Simulation summary

formula; space group; experiment; theory; result
ReP; P-6m2, hexagonal; -; r2SCAN+rVV10; net spin moment 0.00 μ_B/atom
SnF4; I4/mmm, tetragonal; volume 13.01 Å³/atom (diffraction); DFT-r2SCAN; mean atomic volume 13.1 Å³/atom
CoCr4Te8; P-3m1, trigonal; -; r2SCANh; mean atomic volume 25.3 Å³/atom
Nb6BiSb; F4132, cubic; -; DFT-r2SCAN; "modulus of rigidity 79 GPa; Young's modulus 205 GPa"